Formula & Space group & System & experimental value & Functional & Remark & Mean atomic volume [A^3/atom] \\
\hline
BaBiSe2F & P4/nmm & +0.5% uniaxial strain along [110] & - & SevenNet-0 (machine-learned potential) & - & 27.9 \\
Ba2Sc2O5 & P4/mmm, tetragonal & at a pressure of 20 GPa & - & SCAN & - & 13.7 \\
TlTaF6 & R-3, rhombohedral & - & - & HSE06 & doubtful: it relaxed to a cell whose proportions differ from the given one's by over 8% & 26.5 \\
Fe3As2O8 & P-1, triclinic & - & - & PET-OMat-S (machine-learned potential) & - & 13.4 \\
NbCoSe2 & P-4m2 & +3.6% biaxial strain in the (001) plane & - & r2SCAN+rVV10 & - & 22.0 \\
Ba2LaSbO6 & Fm-3m, cubic & - & - & PBEsol & - & 16.0 \\
Zr5MoCu2 & I4/mmm, tetragonal & - & - & PBEsol & - & 18.2 \\
Cr3GaHfSe8 & R3m, rhombohedral & parallel (FM) spin order & - & LDA & - & 20.9 \\
SrCaAu2Pb2 & P-3m1 & - & - & OFR2 & - & 25.9 \\
Mn4Rh4CoIr3Si4 & P-43m, cubic & - & - & r²SCAN & - & 13.0 \\
BaRh3Zn2 & P6/mmm, hexagonal & -2.4% (0001) biaxial strain & - & LDA & - & 16.7 \\
Mn2Ga2AlIn & Amm2, orthorhombic & - & - & PBEsol & - & 16.6 \\
B8N2AsP3Sb2 & C2, monoclinic & - & - & SevenNet-0 (machine-learned potential) & - & 12.0 \\
TaNbW2Co8 & P3m1, trigonal & uniaxial strain ε = -3% along [1-100] & - & PBEsol & - & 11.8 \\
As2SeOBr2 & Pm, monoclinic & - & - & rVV10 & - & 24.7 \\
C3H12AlN & R3m & - & - & r2SCAN+rVV10 & doubtful & 9.2 \\
ordered In0.75Ga0.25N & R-3m, rhombohedral & at a pressure of 7.5 GPa & - & PET-OMat-S+D3(BJ) (machine-learned potential) & - & 11.5 \\
SrCu & P6_3/mmc, hexagonal & - & - & WC & - & 29.4 \\
Pb2H3I & P-3m1, trigonal & - & - & LDA & - & 17.7 \\
YPd2Al & P6_3/mmc, hexagonal & +2% (0001) biaxial strain & - & PBEsol & - & 18.7 \\
silver bismuth ditelluride (AgBiTe2) & R3m, rhombohedral & - & AgBiTe2 (P-3m1): volume 29.89 Å³/atom (diffraction) & r2SCAN+rVV10 & - & 37.2 \\
Ag3Ge & P6_3/mmc, hexagonal & - & - & PET-OMat-S (machine-learned potential) & - & 18.0 \\
W2S2SeTe & P3m1, trigonal & -2% (0001) biaxial strain & - & rev-vdW-DF2 & - & 19.6 \\
tetrabromomethane phase II & - & at a pressure of 8 GPa & CBr4 (C2/c) at ambient pressure: volume 31.88 Å³/atom (diffraction) & r2SCAN+rVV10 & - & 21.6 \\
MgCu2O3 & Cmmm, orthorhombic & - & MgCu2O3 (Pmmn): volume 9.94 Å³/atom (diffraction) & PET-OMat-S (machine-learned potential) & - & 10.6 \\
TiSnVS6 & P-31c, trigonal & - & - & rev-vdW-DF2 & doubtful & 19.7 \\
alpha-tungstic oxide & P4/ncc, tetragonal & uniaxial strain ε = -0.75% along [001] & unstrained WO3 (P4/ncc): volume 13.74 Å³/atom (diffraction) & r²SCAN & - & 13.5 \\
GaAl2As3 & P3m1, trigonal & +1.2% (0001) biaxial strain & - & r²SCAN & - & 23.3 \\
TaCoNi2 & P4/mmm, tetragonal & - & - & HSE12s & - & 11.6 \\
InGa3AsBi3 & Amm2, orthorhombic & - & - & BEEF-vdW & - & 33.5 \\
MnGa2Al6 & P-62m, hexagonal & uniaxial strain ε = +2% along [0001] & - & mBEEF & - & 15.6 \\
TiWO5 & Amm2, orthorhombic & -3% (010) biaxial strain & - & PBEsol & - & 12.4 \\